Simulation summary

Q: What does PET-OMat-S (machine-learned potential) give for Mg2STe (R3m)?
A: The average κ$_L$ at room temperature is 8.444 W/m·K, the phonon thermal conductivity perpendicular to the c-axis at room temperature is 9.352 W/m·K, the κ$_L$ along the c axis at room temperature is 6.628 W/m·K and the κ$_l$,avg (300 K, no isotope scattering) is 8.804 W/m·K.

Task: estimate the PET-MAD-S 1.6 (machine-learned potential) result for HfTi2Zn (P4/mmm) (remark: doubtful: it relaxed to a cell whose proportions differ from the given one's by over 8%).
Answer: formation energy per atom -0.08 eV atom⁻¹

Task: estimate the r2SCAN+SOC result for ordered Ca$_{0.2}$Sr$_{0.8}$Se$_{0.6}$S$_{0.4}$ (Cm, no. 8).
Answer: calculated minimum vertical band gap 2.982 eV

Q: What does r2SCAN+D3(BJ) give for ordered ZnSi$_{0.5}$Ge$_{0.5}$Se$_3$ (R3, no. 146) (uniaxially strained by -0.75% along [0001])?
A: The volume is 21.7 Å^3/atom.

Q: What does HSE06 give for Be3 S5 Se1 Zn3 (P3m1, no. 156) (ε$_{biax}$ = +2% in the (0001) plane, all other strains zero)?
A: The calculated minimum vertical band gap is 3.359 eV.

Q: What does MACE-MPA-0 (machine-learned potential) give for Lu1 O8 Y3 (Cm, no. 8)?
A: The volume is 13.0 Å^3/atom.

Q: What does r²SCAN give for Pb3 S2 Se3 Zn2 (R3m, no. 160)?
A: The volume is 25.4 Å^3/atom.

Task: estimate the r²SCAN result for Ge1 Pb4 Se3 Te2 (R3m, no. 160).
Answer: lowest zone-centre optic mode frequency (negative when imaginary) -86.26 cm^-1

Q: What does r²SCAN give for Ag1 F6 Mg1 Na1 (P312, no. 149) (using the NaMgCuF$_6$ cell parameters) (remark: doubtful: a missing or small moment may come from starting with too little spin, or none)?
A: The average DOS within approximately ±0.2 eV of the Fermi level is 1.125 states/eV per atom.

Task: estimate the HSE06 result for Ir3In2Al (P4/mmm) (+1.2% biaxial strain in the (001) plane).
Answer: average DOS within approximately ±0.2 eV of the Fermi level 0.253 states/eV per atom, energy difference ΔE with respect to the unstrained lattice 3.859 meV/atom and mean in-plane stress σ$_∥$ (positive = tensile) 3.076 GPa

Q: What does WC give for Mg1 Pb1 Se2 (P-3m1, no. 164)?
A: The harmonic average of the effective mass of holes over crystal directions is 0.239 m_0.

Task: estimate the HSE06 result for HfMoSi (P-62m) (remark: without LO-TO splitting).
Answer: top zone-centre optical mode 408 cm^-1

Task: estimate the GGA-PBEsol result for Cu1 Fr5 O2 Se1 (P4/mmm, no. 123).
Answer: lowest zone-centre optic mode frequency (negative when imaginary) 17.88 cm^-1

Q: What does r2SCAN+D3(BJ)-ATM give for ordered In$_{1.5}$Ga$_{0.5}$S$_3$ (R3, no. 146)?
A: The volume is 21.0 Å^3/atom.

Q: What does TM give for Ir3 Sc1 (Pm-3m, no. 221) (using the VIr$_3$ cell parameters)?
A: The calculated electronic band gap is 0.00 eV.

Q: What does GGA-PBEsol give for In1 Li1 Se2 (I4$_1$/amd, no. 141)?
A: The lowest zone-centre optic mode frequency (negative when imaginary) is 39.71 cm^-1.

Task: estimate the r²SCAN result for Ag1 O2 Sr1 (P4/mmm, no. 123).
Answer: Debye temperature from elastic constants 391.9 K

Task: estimate the r2SCAN+SOC result for As1 Hg1 I3 Zn2 (Pm, no. 6).
Answer: formation energy per atom -0.55 eV atom⁻¹

Task: estimate the r²SCAN result for Ge1 Ni7 (Fm-3m, no. 225) (biaxially strained by +3.6% in the (001) plane).
Answer: mass density 9.041 g cm⁻³, average nearest-neighbor distance 2.475 Å, minimum first-shell coordination distance d$_{min}$ of Ge 2.475 Å, longest Ge–X distance (X = first-shell neighbor) 2.571 Å and strain along the (001) plane normal -4.323 %

Task: estimate the HSEsol result for C1 Hf3 N2 Ti1 (I4mm, no. 107).
Answer: calculated electronic band gap 0.00 eV

Q: What does r2SCAN+D3(BJ) give for In2 Te5 (C2/m, no. 12) (+2.25% uniaxial deformation along [010], cell otherwise fixed)?
A: The calculated minimum vertical band gap is 1.260 eV.

Q: What does r²SCAN give for Ir2 Zn1 Zr1 (P4/mmm, no. 123) (biaxially strained by -0.75% in the (110) plane)?
A: The volume is 15.4 Å^3/atom.

Task: estimate the HSE06 result for Pb5 Sn1 Te6 (C2/m, no. 12) (remark: without LO-TO splitting).
Answer: top zone-centre optical mode 107 cm^-1

Task: estimate the GGA-PBEsol result for Ag1 Cs1 Mg1 Te2 (I-4m2, no. 119).
Answer: m$_e$* 0.17 m_0

Q: What does r²SCAN give for ordered Si$_{0.5}$Ge$_{0.5}$ (P3m1, no. 156) (biaxially strained by +3% in the (0001) plane)?
A: The volume is 22.4 Å^3/atom.

Task: estimate the SevenNet-l3i5 (machine-learned potential) result for rock salt SiC (Fm-3m, no. 225).
Answer: volume 8.3 Å^3/atom
When SiC (R3m) is measured, the volume is 10.35 Å³/atom (diffraction).

Task: estimate the PET-OMat-S (machine-learned potential) result for Ga2 N3 Sc1 (Imm2, no. 44).
Answer: lowest zone-centre optic mode frequency (negative when imaginary) 162.0 cm^-1

Task: estimate the DD-r2SCANH+SOC result for ordered Hg$_{0.25}$Zn$_{0.75}$Se$_{0.25}$Te$_{0.75}$ (Amm2, no. 38).
Answer: calculated electronic band gap 0.87 eV

Q: What does TASK give for ordered Rb$_2$S$_{0.5}$Te$_{0.5}$ (R-3m, no. 166)?
A: The m$_e$* is 0.40 m_0.

Task: estimate the PET-OMAD-S (machine-learned potential) result for F2 O3 Sr4 (C2/m, no. 12).
Answer: bulk modulus K 65 GPa

Q: What does GGA-PBEsol give for Br3 P1 Sr3 (Pm-3m, no. 221)?
A: The bulk modulus K is 34 GPa.

Task: estimate the r²SCAN result for ordered Ga$_{0.5}$Al$_{1.5}$NP (P3m1, no. 156) (biaxially strained by +3% in the (0001) plane).
Answer: strain along the (0001) plane normal -1.832 %